Simulation summary

r2SCANh run on Bi2Ge3O9 (P63/m) finished: bulk modulus = 50 GPa
PBE+U, Reuss's bound, as under hydrostatic pressure run on spherocobaltite (cobalt(II) carbonate) finished: bulk modulus = 109 GPa [observed: bulk modulus = 125 GPa]
PET-OMat, Reuss's bound at 300 K, on a structure that the potential relaxed and DFT didn't run on CrNaO6Si2 pyroxene finished: bulk modulus = 112 GPa [observed: bulk modulus = 127.5 GPa (single crystal, single-crystal X-ray P-V data to 9.28 GPa)]
r2SCAN0 run on rock-salt CaSe (Fm-3m) finished: bulk modulus = 53 GPa [observed: bulk modulus = 49 GPa (NaCl type, mean cation polyhedral modulus, equals crystal's by symmetry)]
r2SCAN+U, Reuss's bound at 300 K run on spinel Mn ferrite finished: bulk modulus = 166 GPa [observed: bulk modulus = 185 GPa (spinel)]
r2SCAN+D4 run on rhombohedral antimony tritelluride finished: bulk modulus = 28 GPa [observed: bulk modulus = 40 GPa (equation of state with B' = 4.0)]
r2SCAN+U run on NaO6Si2V pyroxene finished: bulk modulus = 126 GPa [observed: bulk modulus = 114.7 GPa (single crystal, single-crystal XRD in diamond-anvil cell to 11 GPa)]
PET-OMat, Reuss's bound at 300 K, on a structure that the potential relaxed and DFT didn't run on scheelite-type zirconium orthogermanate finished: bulk modulus = 191 GPa [observed: bulk modulus = 238 GPa]